Computed values

tetragonal CuMo7 [P4/mmm] / r2SCAN / volume: 15.3 Å³ per atom
monoclinic ZnInGeN3 [Cc] / LMBJ / calculated smallest direct gap: 2.085 eV
monoclinic SnTeS4 [P2/m], sheared by +4.5% between the [100] and [010] axes / N12 (remark: doubtful) / hole mass (harmonic mean over directions): 0.767 m_e
triclinic C6H2B2Cl2S4 [P-1], 2 GPa / HSE06+D3 / calculated smallest direct gap: 4.104 eV
tetragonal Mn2Pt2PdNi [P4mm] / PET-OMat-S (machine-learned potential) / elastic constant C44: 89.11 GPa / Poisson's ratio (Hill average): 0.323 / longitudinal speed of sound in a polycrystal: 4.171 km/s / transverse speed of sound in a polycrystal: 2.131 km/s / elastic Debye temperature: 292.4 K
ZrMnNi6 [P4/mmm] / PBEsol / formation energy: -0.25 eV per atom
monoclinic ordered MoTe1.75Se0.25 [Cm], -3.6% equibiaxial strain in (100), other strain components zero / rev-vdW-DF2 (remark: doubtful) / mean electron effective mass: 0.40 electron masses
Pb6SSe2Te3 [C2/m] / PET-MAD-S 1.6 (machine-learned potential) / bulk modulus: 44 GPa
monoclinic C22H18N2O2S4 [P21/c] / r²SCAN+D3(BJ) / lattice constant a: 18.38 Å / lattice constant b: 6.254 Å / lattice constant c: 9.068 Å / density: 1.500 g/cm³ / mean distance to the nearest neighbour: 1.194 Å / β of the conventional cell: 91.64 ° [experiment: a = 18.891, b = 6.409, c = 9.138 Å (single crystal, 298 K, single-crystal X-ray diffraction, on the paper's own axes)]
monoclinic KrF3 [P21/c] / r²SCAN+D3(BJ) / lattice constant a: 6.099 Å / lattice constant b: 7.139 Å / lattice constant c: 5.972 Å / density: 3.598 g/cm³ / mean distance to the nearest neighbour: 1.881 Å / β of the conventional cell: 91.57 °
monoclinic C2H4N2Te2 [P21/c], at the lattice parameters of C2H4N2Se2 / rVV10 / mean electron effective mass: 0.89 electron masses
CdI2-type silicon(IV) sulfide, sheared by +4.5% between the [0001] and [1-100] axes / r²SCAN+D3(BJ) / calculated band gap: 1.67 eV
trigonal HgSbAs [P3m1] / optB88-vdW / density of states within about 0.2 eV of the Fermi level: 0.280 states/eV per atom
trigonal K3ClBr2 [P-3m1] / MACE-MPA-0+D3(BJ) (machine-learned potential) / bulk modulus: 17 GPa
tetragonal Nb3Cr2 [I4/mmm] / PBEsol / density of states within about 0.2 eV of the Fermi level: 0.975 states/eV per atom
ZnAg2SiTe3S [P1] / PBEsol / calculated band gap: 0.75 eV
monoclinic Sn3PtS2Se6 [P2/m] / optB88-vdW (remark: doubtful: it includes the strain energy of another functional's geometry) / formation energy: -0.36 eV per atom
monoclinic Bi2O5 [C2/c] / HLE17 / density of states within about 0.4 eV of the Fermi level: 0.625 states/eV per atom
monoclinic In3Al2NSb4 [C2] / PBEsol / volume: 26.9 Å³ per atom
C20F18 [C2] / LDA / calculated smallest direct gap: 3.175 eV
Mn3Ni7 [C2/m] / MEAM (force field) (remark: not the ground state) / bulk modulus: 173 GPa
AlGaPSb [Pm] / PBEsol / volume: 24.2 Å³ per atom
LaRuZn [P-62m] / PBEsol / calculated band gap: 0.00 eV
tetragonal CdPb4S5 [I4/mmm], -1% uniaxial deformation along [100] / HSE06 / volume: 25.6 Å³ per atom